Au₂Ga₂SSe₃ [C2, no. 5]; HSE06; heat of formation: -0.4 eV atom⁻¹
GaAl₄N₅ [Imm2, no. 44], uniaxial strain ∥ [100]: +0.5%; PET-OMAD-S (machine-learned potential); κl,avg (300 K): 98.28 W/(m·K); mean phonon thermal conductivity κph at 300 K, excluding phonon-isotope scattering: 101.5 W/(m·K)
BaNiPF [P4/nmm, no. 129], under biaxial strain of +0.8% in the (001) plane; r²SCAN; length of lattice vector a: 4.098 Å; lattice parameter c: 8.985 Å; density: 5.413 g/cm³; mean nearest-neighbour distance: 2.439 Å; distance from phosphorus to the closest atom in its first coordination shell: 2.264 Å; longest center-to-vertex distance in the P coordination polyhedron: 2.264 Å
Pd₄InGaAl₄ [C2/m, no. 12], at p = 3 GPa; r²SCAN (remark: without LO-TO splitting); highest optical phonon frequency at Γ: 347 cm^-1
LuNiGa [P6̄m2, no. 187]; r²SCAN; density: 9.691 g/cm³; mean nearest-neighbour distance: 2.598 Å; length of lattice vector a: 4.185 Å; lattice parameter c: 3.428 Å; average of the 12 shortest interatomic distances from the Lu site: 2.962 Å
YInAl2N4 [I-4], +3% biaxial strain in the (001) plane; r²SCAN; lowest zone-center optical phonon frequency (negative if imaginary): 174.3 cm^-1
RhPt₂Zn [Cmmm, no. 65]; PBEsol; atomic volume: 14 Å³ per atom
Nb4Ru2Mo3 [P-3m1]; MACE-MPA-0 (machine-learned potential); bulk elastic modulus: 267 GPa
Ca₃MgPAsI₂ [Pm, no. 6]; PBEsol; density: 3.700 g/cm³; mean nearest-neighbour distance: 2.854 Å; length of lattice vector a: 7.311 Å; b: 4.225 Å; lattice parameter c: 7.689 Å; ∠(a, c) of the conventional cell: 107.7 °
NbHf₃C₄ [Pmmm, no. 47]; PBEsol (remark: without LO-TO splitting); highest optical phonon frequency at Γ: 675 cm^-1
WZn [P2₁/m, no. 11]; r²SCAN; DOS within ~0.2 eV of EF: 0.299 states/eV per atom; Drude ħω_p (rms average over x, y and z): 4.257 eV; directionally averaged resistivity–mean free path product: 17.09 10⁻¹⁶ Ω m²
LiZrRhGe [F4̄3m, no. 216]; PBEsol; heat of formation: -0.8 eV atom⁻¹
ScAl₄As₅ [I4̄, no. 82]; PBEsol (remark: without LO-TO splitting); highest optical phonon frequency at Γ: 337 cm^-1
Ru₂Co₂Ni [P2/m, no. 10], under biaxial strain of -3% in the (001) plane; PBEsol; lowest zone-center optical phonon frequency (negative if imaginary): 94.14 cm^-1
MgCd4Se5 [R3m]; r²SCAN+D3(BJ)-ATM; atomic volume: 28 Å³ per atom
In₂PSb [C2/m, no. 12]; r²SCAN; DOS within ~0.2 eV of EF: 0.454 states/eV per atom; average Fermi velocity: 7.980 10⁵ m/s; GH: 25.36 GPa; VRH-averaged elastic modulus E: 67.41 GPa; Hill-averaged Poisson ratio: 0.329; longitudinal sound speed in the polycrystalline material: 3.910 km/s
Hg₃ZnSe₄ [Amm2, no. 38], at p = 2 GPa; HISS; theoretical band gap Eg: 0.7 eV
ZrTa₂C [Cmmm, no. 65]; HISS (remark: doubtful: the cell is unstable against strain in DFT); bulk elastic modulus: 196 GPa
BiTeBr [P2₁/m, no. 11]; LDA; lowest zone-center optical phonon frequency (negative if imaginary): 29.04 cm^-1
L12 Ni₃Fe, uniaxial strain ∥ [110]: -3%; PBEsol; atomic volume: 10 Å³ per atom; vs measured: unstrained Ni3Fe (Pm-3m): volume 11.14 Å³/atom (diffraction)
K₄SeSO₆ [P3m1, no. 156], under biaxial strain of -3% in the (0001) plane, other dimensions fixed; r²SCAN+D3(BJ); lowest zone-center optical phonon frequency (negative if imaginary): -71.34 cm^-1; direction-averaged optical dielectric constant: 2.556; directionally averaged long-wavelength refractive index: 1.599; linear birefringence (e-ray index minus o-ray index): -0.044
BaCa₄Cd [P4/mmm, no. 123]; MACE-MPA-0 (machine-learned potential); atomic volume: 41 Å³ per atom
LuRh₂PtB [P4/mmm, no. 123]; r²SCAN; DOS within ~0.2 eV of EF: 0.051 states/eV per atom
Ga₂Al₂PAs₃ [Fmm2, no. 42], under biaxial strain of -1.5% in the (001) plane; r²SCAN; atomic volume: 22 Å³ per atom